* rhombohedral Ru3Ti2Sb2 (space group #160): HSE theoretical least direct gap 1.42 eV, theoretical band gap with spin-orbit coupling 1.10 eV, theoretical least direct gap with spin-orbit coupling 1.40 eV
* rhombohedral Ta4Li2O11 (space group #167): r²SCAN+SOC valence spin splitting 0.00 meV, valence spin splitting coefficient α 0.00 eV Å, conduction spin splitting 0.00 meV, conduction spin splitting coefficient α 0.00 eV Å
* monoclinic MnCsPO3F3 (space group #4): r²SCAN+U volume 15.8 Å³ per atom [measured: volume 15.68 Å³/atom (100 K, diffraction)]
* C9H3F5O2 (space group P-1): r²SCAN+rVV10 elastic constant (C11) 18.7 GPa, elastic constant (C12) 6.9 GPa, elastic constant (C13) 13.8 GPa, elastic constant (C22) 45.3 GPa, elastic constant (C23) 7.8 GPa, elastic constant (C33) 16.7 GPa